DFT results

DFT (PBEsol) gives AgTe [P63/mmc] an electronic DOS in a window of about ±0.2 eV centered on the Fermi energy of 0.623 states/eV per atom and a Fermi-surface average of v_F of 6.137 10⁵ m/s.
DFT (PBE) predicts that cubic perovskite cesium tin fluoride (remark: doubtful: it includes the strain energy of another functional's geometry) has a ΔH_f of -2.4 eV atom⁻¹.
DFT (PBE) gives AuAgPb3 [C2] (under uniaxial strain of -1.5% in the [001] direction) a calculated band gap E_g of 0.0 eV.
DFT (PBE) gives rock-salt scandium mononitride [Fm-3m] a B_0 of 200 GPa. As measured, it has a bulk modulus of 221 GPa (powder, synchrotron XRD in a diamond anvil cell to 53.9 GPa).
PET-MAD-S 1.6 (machine-learned potential) predicts that La2TiMoN4 [P-6m2] has a volume per atom of 13 Å^3/atom.
DFT (PBE) predicts that a two-dimensional (2D) nanosheet of PbSnO2 (in-plane uniaxial ε = +0.5%, ⊥ shortest lattice translation) has a cell length a of 4.137 angstrom, a unit cell dimension b of 7.434 angstrom, an avg. NN distance r_NN of 2.223 angstrom, a geometric thickness (center to center of the outermost atoms) of 2.462 angstrom, a min. Sn–1NN distance of 2.179 angstrom and a longest center-to-vertex distance in the Sn coordination polyhedron of 2.293 angstrom.
SevenNet-0 (machine-learned potential) gives HfZr4C2N3 [R-3m] a volume per atom of 13 Å^3/atom.
DFT (PBEsol) gives InAl5P6 [Pmm2] a reciprocal of the direction-averaged inverse hole effective mass of 0.446 m_0, an isotropic shear modulus μ (Hill approximation) of 43.13 GPa, a polycrystalline Young's modulus (Hill) of 110.4 GPa, a Poisson's ratio (Voigt–Reuss–Hill average) of 0.279 and an estimated Vickers hardness (empirical correlation) of 6.513 GPa.
rev-vdW-DF2 gives Sc2O2Se [I4/mmm] (at 5 GPa) a reciprocal of the direction-averaged inverse hole effective mass of 0.475 m_0.
DFT (PBE) predicts that GeSc2Se2Te2 [I-4m2] has a volume per atom of 27 Å^3/atom.
GW (G0W0@PBE) predicts that SnSi5 [P3m1] has a calculated band gap E_g of 0.5 eV.
rigid-ion Morse (force field) predicts that cassiterite (stannic oxide) (under uniaxial strain of -1.5% in the [001] direction) has an elastic strain energy of 3.039 meV atom⁻¹ and a uniaxial stress (+ tensile, − compressive) of -5.441 GPa.